PET-OMAD-S (machine-learned potential) gives hexagonal LiI an elastic stiffness c44 of 3.38 GPa, a VRH Poisson's ratio of 0.387, a longitudinal sound speed in the polycrystalline material of 2.337 km s⁻¹, a transverse acoustic velocity vT in polycrystalline form of 1.003 km s⁻¹ and a θD^el of 106.6 K. Measurements on LiI (Fm-3m) find a Poisson's ratio of 0.264 (single crystal, 300 K), a longitudinal speed of sound of 2.846 km/s (isotropic speed) and a transverse speed of sound of 1.608 km/s (isotropic speed). Measurements on LiI (rocksalt, Fm-3m) find a Debye temperature of 178 K (from elastic constants, low-temperature limit).
PET-OMAD-S (machine-learned potential) predicts that YSc4N5 (R-3m) has an elastic stiffness c44 of 155.8 GPa, a VRH Poisson's ratio of 0.184, a longitudinal sound speed in the polycrystalline material of 9.167 km s⁻¹, a transverse acoustic velocity vT in polycrystalline form of 5.704 km s⁻¹ and a θD^el of 823.2 K.
PET-OMat-S (machine-learned potential) predicts that ordered Hf2Zr0.5Ti0.5SiO8 (P-4m2) has an elastic stiffness c44 of 5.66 GPa and a VRH Poisson's ratio of 0.419.
PBE gives Al (Fm-3m) an elastic stiffness c44 of 35.95 GPa, a VRH Poisson's ratio of 0.319, a longitudinal sound speed in the polycrystalline material of 6.686 km s⁻¹, a transverse acoustic velocity vT in polycrystalline form of 3.445 km s⁻¹ and a θD^el of 451.4 K. Experimentally, Al (Fm-3m) has a C44 of 28.5 GPa (fcc), a Poisson's ratio of 0.33 (cast), a longitudinal speed of sound of 6260 m/s (from measured elastic properties), a transverse speed of sound of 3.04 km/s (polycrystal, 295 K) and a Debye temperature of 385 K (calorimetric, Debye fit near T = 0.3 theta).
PET-OMAD-S (machine-learned potential) predicts that CsLi3S2 (P-3m1) has an elastic stiffness c44 of 5.69 GPa, a VRH Poisson's ratio of 0.313, a longitudinal sound speed in the polycrystalline material of 2.667 km s⁻¹, a transverse acoustic velocity vT in polycrystalline form of 1.391 km s⁻¹ and a θD^el of 147.3 K.
SevenNet-l3i5 (machine-learned potential) predicts that ordered Cs0.5K0.5SnCl3 (P4/mmm) has an elastic stiffness c44 of 3.93 GPa.
GFN1-xTB (tight binding) predicts that CuAu-ordered GaP0.5As0.5 (P-4m2) has an elastic stiffness c44 of 41.55 GPa, a VRH Poisson's ratio of 0.273, a HV (empirical estimate) of 5.066 GPa, a longitudinal sound speed in the polycrystalline material of 4.946 km s⁻¹, a transverse acoustic velocity vT in polycrystalline form of 2.763 km s⁻¹ and a θD^el of 321.2 K.
LDA predicts that ScSe (Fm-3m) (keeping the ScS lattice) has an elastic stiffness c44 of 30.90 GPa.
PET-MAD-S 1.6 (machine-learned potential) predicts that Hf3TiAl2C2 (P3m1) has an elastic stiffness c44 of 114.4 GPa, a VRH Poisson's ratio of 0.167, a longitudinal sound speed in the polycrystalline material of 5.703 km s⁻¹, a transverse acoustic velocity vT in polycrystalline form of 3.607 km s⁻¹ and a θD^el of 471.3 K.
SevenNet-l3i5 (machine-learned potential) gives W2CoNiSi2 (R-3m) an elastic stiffness c44 of 57.76 GPa, a VRH Poisson's ratio of 0.412, a longitudinal sound speed in the polycrystalline material of 4.479 km s⁻¹, a transverse acoustic velocity vT in polycrystalline form of 1.735 km s⁻¹ and a θD^el of 239.4 K.
PET-MAD-S 1.6+D3(BJ) (machine-learned potential) gives ordered GaP0.6Sb0.4 (R3m) an elastic stiffness c44 of 35.79 GPa, a VRH Poisson's ratio of 0.251, a HV (empirical estimate) of 6.007 GPa, a longitudinal sound speed in the polycrystalline material of 4.930 km s⁻¹, a transverse acoustic velocity vT in polycrystalline form of 2.844 km s⁻¹ and a θD^el of 329.9 K.
PET-OMat-S (machine-learned potential) predicts that TiSi4C5 (I-4m2) has an elastic stiffness c44 of 66.26 GPa.
MACE-MPA-0 (machine-learned potential) predicts that Mn2FeNi (P4/mmm) has an elastic stiffness c44 of 130.4 GPa, a VRH Poisson's ratio of 0.290, a longitudinal sound speed in the polycrystalline material of 5.277 km s⁻¹, a transverse acoustic velocity vT in polycrystalline form of 2.872 km s⁻¹ and a θD^el of 416.4 K.
PET-OMAD-S (machine-learned potential) gives SrHf2W2S6 (P4/mmm) an elastic stiffness c44 of 43.47 GPa.
rVV10 gives face-centered cubic Au an elastic stiffness c44 of 26.35 GPa, a VRH Poisson's ratio of 0.437, a longitudinal sound speed in the polycrystalline material of 2.996 km s⁻¹, a transverse acoustic velocity vT in polycrystalline form of 1.004 km s⁻¹ and a θD^el of 128.8 K. In the lab, it shows a C44 of 42 GPa (cubic, single crystal, 296.5 K), a Poisson's ratio of 0.42 (hard drawn), a longitudinal speed of sound of 3.24 km/s (approximate), a transverse speed of sound of 1.2 km/s (polycrystal, 295 K) and a Debye temperature of 165 K (fcc, 0 K, calorimetric).
PET-OMAD-S (machine-learned potential) predicts that InAlP2 (P3m1) has an elastic stiffness c44 of 29.23 GPa, a VRH Poisson's ratio of 0.296, a HV (empirical estimate) of 5.195 GPa, a longitudinal sound speed in the polycrystalline material of 5.664 km s⁻¹, a transverse acoustic velocity vT in polycrystalline form of 3.048 km s⁻¹ and a θD^el of 357.1 K.